DFT results

HISS gives tetragonal intermetallic Mg₃Zn₃Y₄Mn₂ (I4/mmm, no. 139) a net moment of 0.67 μB per atom.

PBEsol gives Ca2AuB (R3m) (on the lattice of Ca2IrB) (remark: doubtful) a mean Fermi velocity of 3.821 10⁵ m/s.

r²SCAN predicts that tetragonal ZrRuNiSi₂ (zirconium ruthenium nickel silicide) (I-4m2, no. 119) has a volume of 14.5 Å³ per atom.

SOGGA11 gives rhombohedral InGaZnO₄ (indium gallium zinc oxide) (R3m, no. 160) a calculated smallest direct gap of 1.567 eV. In the lab, InGaZnO4 (R-3m) shows a band gap of 3.27 eV (powder, optical gap).

HSE06+D3(BJ) predicts that monoclinic ZrTiSe₄ (zirconium titanium selenide) (P2/m, no. 10) (+3% biaxial (100) strain at constant perpendicular cell length) has a lowest optical phonon at the zone centre (negative if imaginary) of 54.31 cm⁻¹.

HSE06+D3(BJ) gives orthorhombic SiTe₂ (Ibam, no. 72) (pressure: 6 GPa) a volume of 24.8 Å³ per atom.

HSE06 predicts that CaZrRhAl (F-43m) has a volume of 18.2 Å³ per atom.

r²SCAN gives tetragonal Zr₂IrPtCu₂Al₂ (P-4m2, no. 115) a lattice constant a of 4.470 Å, a lattice constant c of 6.293 Å, a density of 9.915 g/cm³ and a mean distance to the nearest neighbour of 2.725 Å.

optB88-vdW predicts that Ga4SeTe5 (R-3m) has a density of states within about 0.2 eV of the Fermi level of 0.482 states/eV per atom.

PET-OMat-S (machine-learned potential) predicts that tetragonal intermetallic LaTi₂Zn₄ (I4/mmm, no. 139) has a lowest optical phonon at the zone centre (negative if imaginary) of 84.03 cm⁻¹.

rVV10 predicts that monoclinic MgO₄ (magnesium oxide) (P2/m, no. 10) has a density of states within about 0.2 eV of the Fermi level of 0.573 states/eV per atom.

PET-OMat-S (machine-learned potential) predicts that rhombohedral intermetallic Nb₂W₃Al (R-3m, no. 166) has a bulk modulus of 212 GPa.

HSE06+BSE predicts that tetragonal Y₂O₂BrI (P4mm, no. 99) has a refractive index at 589 nm with excitons of 2.277.

PBEsol predicts that AuGaTe2 (I-42d) (+1.2% uniaxial strain along [110]) has a volume of 29.6 Å³ per atom.

HSEsol predicts that cubic intermetallic Ti₆ZnGa (Pm-3, no. 200) has a volume of 15.6 Å³ per atom.

vdW-DF2 gives infinite-layer CaCuO₂ a volume of 12.8 Å³ per atom.